strontium titanium tin oxide Sr₃Ti₂SnO₉ [#123]
functional: optB88-vdW
formation energy per atom: -3.22 eV atom⁻¹

ordered Sn₀.₅Si₀.₅P [#160]
functional: rev-vdW-DF2
atomic volume: 25.6 Å³/atom

zircon-type gadolinium orthovanadate, +1% biaxial strain parallel to (001)
functional: PBE
atomic volume: 14.3 Å³/atom
lab value: unstrained GdVO4 (I41/amd): volume 13.63 Å³/atom (diffraction)

InBNSb [#156], +1.2% biaxial strain parallel to (0001)
functional: r2SCAN
DOS within ~0.2 eV of E_F: 0.117 states/eV per atom
strain energy E_s: 3.339 meV/atom
⟨σ_∥⟩ (tension positive): 2.655 GPa

MgZn2O3 [Cm], Cm order with 50% unlike pairs
functional: PBE
remark: doubtful: it includes the strain energy of another functional's geometry
relative energy taking the Cm atomic ordering with 44% unlike-species pairs as zero: 0.248 meV/atom

ScSi₂NbO₈ [#119]
functional: MACE-MPA-0 (machine-learned potential)
Hill-averaged shear modulus G_H: 86.52 GPa
modulus of elasticity (Hill average): 226.7 GPa
C11: 339.4 GPa
C12: 72.42 GPa
C13: 140.8 GPa
C33: 445.3 GPa

HfZr2TiO8 [P-4m2], at 16 GPa
functional: PBE
relative volume variation: -7.801 %

YScN2 [P-3m1]
functional: PET-OMat-S (machine-learned potential)
formation energy per atom: -1.83 eV atom⁻¹

TaRu₃ intermetallic [#221], uniaxial strain ∥ [110]: +1%
functional: PET-OMat-S (machine-learned potential)
atomic volume: 14.9 Å³/atom

Mn₆GaSn intermetallic [#187], uniaxial strain ∥ [0001]: +1.6%
functional: r2SCAN
DOS within ~0.2 eV of E_F: 0.871 states/eV per atom
spin polarisation near the Fermi level: -20.05 %
largest local spin magnetic moment μ_spin: 2.479 Bohr magnetons

TlGaTeSe [Ama2]
functional: PBEsol
total-energy difference E − E(ordered Ima2): -1.808 meV/atom

Au₈O₃S [#111], under biaxial strain of +1.6% in the (001) plane, other dimensions fixed
functional: PW91
calculated direct band gap: 0.380 eV

ordered Cs₀.₅Rb₂.₅AuGe₄ [#25], -1.6% biaxial strain parallel to (001)
functional: SevenNet-l3i5+D3(BJ) (machine-learned potential)
strain energy E_s: 1.331 meV/atom
⟨σ_∥⟩ (tension positive): -0.430 GPa

rubidium magnesium iron fluoride Rb₄MgFe₃F₁₂ [#21]
functional: PBE+U
atomic volume: 15.0 Å³/atom

dimolybdenum nitride (Mo₂N) [#166], -1.5% biaxial strain parallel to (0001)
functional: PBE
ε_⊥ (normal to the (0001) plane): 1.280 %

ordered GeS₁.₇₅Se₀.₂₅ [#156]
functional: MACE-MPA-0+D3(BJ) (machine-learned potential)
atomic volume: 20.2 Å³/atom

TaBGe₂ [#156]
functional: PBEsol
formation energy per atom: 0.28 eV atom⁻¹

ordered TiS₀.₅Se₁.₅, freestanding sheet, at the lattice parameters of Sn₂SSe₃
functional: RPBE
m_e*: 1.01 m0

TiPBr [P3m1], -0.5% biaxial strain in the (0001) plane
functional: PBE+D3(BJ)
ε_⊥ (normal to the (0001) plane): 0.166 %

ScInO3 [R-3c]
functional: SevenNet-0 (machine-learned potential)
atomic volume: 12.8 Å³/atom

ordered GeS₀.₂₅Se₀.₂₅Te₀.₅ [#1]
functional: rev-vdW-DF2
formation energy per atom: -0.17 eV atom⁻¹

Mn₃Ni₉Ga₄ intermetallic [#123], +1.6% biaxial strain parallel to (001)
functional: PBE
atomic volume: 12.1 Å³/atom

ruthenium cobalt nickel silicide RuCo₂NiSi₈ [#12]
functional: PET-OMat-S (machine-learned potential)
Hill-averaged shear modulus G_H: 47.60 GPa
modulus of elasticity (Hill average): 129.5 GPa
Poisson's ratio ν_H in the Hill approximation: 0.361
longitudinal wave velocity of the polycrystalline aggregate: 6.538 km s⁻¹
v_t (polycrystal): 3.051 km s⁻¹
θ_D from elastic constants: 428.6 K

Y2Sc2GaN5 [Cm]
functional: PET-OMat-S (machine-learned potential)
lowest Γ-point phonon frequency excluding acoustic modes (imaginary reported as negative): -172.9 cm-1